DFT results

Within LDA, the (1 0 0) surface plane of Fe4Co5 (No. 139) (t_film = 8.4 Å) is found to have a computed energy gap of 0.0 eV.
The (1 0 0) surface plane of CaTiN2 (No. 59) (t_film = 3.6 Å) was studied in HSE06, where its computed energy gap equals 2.5 eV.
Within HISS, a (11-20) surface slab of Ru2Co2NiAl5 (~8 Å thick, indexed on the ordered crystal's axes, outermost Al replaced by Si) is found to have a computed energy gap of 0.0 eV.
Within HSE12s, the (0 1 0) surface plane of Ca2PtAu (No. 38) (t_film = 5.8 Å) is found to have a computed energy gap of 0.0 eV.
Within HSE06, Ir3Zn (No. 139) is found to have a computed energy gap of 0.0 eV.
The (010) surface of PtNiGe2 (P21/m) (7.2 Å film) was studied in HSE06, where its computed energy gap equals 0.0 eV.
In4Al2P3Sb3 (R3) was studied in HSE06, where its computed energy gap equals 0.0 eV.
Experimentally, InTe (tetragonal TlSe-type, I4/mcm) has a band gap of 0.4 eV (77 K, scanning tunnelling spectroscopy). Within r2SCAN+D3(BJ), InTe (No. 12) is found to have a computed energy gap of 0.6 eV.